Calculated properties

Na3VO4 (Pmn21) was studied in r²SCAN+rVV10 (remark: without LO-TO splitting), where its top optical phonon equals 848 cm⁻¹.
potassium uranium zirconium oxide (K2UZrO6) (Fm-3m) was studied in r²SCAN (remark: without LO-TO splitting), where its top optical phonon equals 838 cm⁻¹.
Within r²SCAN, titanium tin oxide (TiSnO4) (Cmm2) (remark: without LO-TO splitting) is found to have a top optical phonon of 792 cm⁻¹.
celestine (strontium sulfate) was studied in r²SCAN+rVV10 (remark: without LO-TO splitting), where its top optical phonon equals 1245 cm⁻¹. In the lab, SrSO4 (Pnma) shows a highest zone-centre phonon of 1190 cm⁻¹ (295 K, Raman spectroscopy).
Within GGA-PBEsol, kappa-aluminum oxide (remark: without LO-TO splitting) is found to have a top optical phonon of 891 cm⁻¹. As measured, Al2O3 (corundum, R-3c) has a highest zone-centre phonon of 751 cm⁻¹ (ceramic, Raman backscattering).
Within r²SCAN+rVV10, strontium magnesium antimonide (SrMg2Sb2) (P-3m1) (remark: without LO-TO splitting) is found to have a top optical phonon of 246 cm⁻¹.
lithium radium chloride (LiRaCl3) (I4/mcm) was studied in r²SCAN (remark: without LO-TO splitting), where its top optical phonon equals 317 cm⁻¹.
BaCu2S2 (P-3m1) was studied in r²SCAN+rVV10 (remark: without LO-TO splitting), where its top optical phonon equals 310 cm⁻¹.
RbTaOCl4 (P2/c) was studied in r²SCAN+rVV10 (remark: without LO-TO splitting), where its top optical phonon equals 601 cm⁻¹.
sodium scandium sulfide (NaScS2) (R-3m) was studied in r²SCAN+rVV10 (remark: without LO-TO splitting), where its top optical phonon equals 348 cm⁻¹.
WMo4Te4Se6 (Cm) was studied in r²SCAN (remark: without LO-TO splitting), where its top optical phonon equals 338 cm⁻¹.
Within r²SCAN, lithium thallium hafnium telluride (LiTlHfTe3) (Cmcm) (remark: without LO-TO splitting) is found to have a top optical phonon of 391 cm⁻¹.
Within r²SCAN+rVV10, magnesium tin sulfide (MgSnS2) (I41/amd) (remark: without LO-TO splitting) is found to have a top optical phonon of 282 cm⁻¹.
Within r²SCAN+rVV10, SiAsBr (P21/m) (remark: without LO-TO splitting) is found to have a top optical phonon of 543 cm⁻¹.
Ge3SeS2 (Pnma) was studied in r²SCAN (remark: without LO-TO splitting), where its top optical phonon equals 324 cm⁻¹.
Within r²SCAN, Cs4NaHf3H2F19 (P21/m) (remark: without LO-TO splitting) is found to have a top optical phonon of 2916 cm⁻¹.
Within r²SCAN+rVV10, KUO2(BO3) (P1) (remark: without LO-TO splitting) is found to have a top optical phonon of 1350 cm⁻¹.
wurtzite LiBr (P63mc) was studied in r²SCAN (remark: without LO-TO splitting), where its top optical phonon equals 339 cm⁻¹. In experiments on LiBr (Fm-3m), the highest zone-centre phonon is 170 cm⁻¹ (film, far-infrared transmission).
hafnium chloride (Hf3Cl10) (P-1) was studied in GGA-PBEsol (remark: without LO-TO splitting), where its top optical phonon equals 351 cm⁻¹.
Pb2SnClF5 (Cm) was studied in r²SCAN+rVV10 (remark: without LO-TO splitting), where its top optical phonon equals 384 cm⁻¹.
ZnICl (P31) was studied in r²SCAN+rVV10 (remark: without LO-TO splitting), where its top optical phonon equals 285 cm⁻¹.
metaboric acid (Cc) was studied in r²SCAN (remark: without LO-TO splitting), where its top optical phonon equals 3229 cm⁻¹.
Within r²SCAN+rVV10, barium chloroiodide (Pnma) (remark: without LO-TO splitting) is found to have a top optical phonon of 177 cm⁻¹.
Within r²SCAN, BaGa2O3S (Imm2) (remark: without LO-TO splitting) is found to have a top optical phonon of 776 cm⁻¹.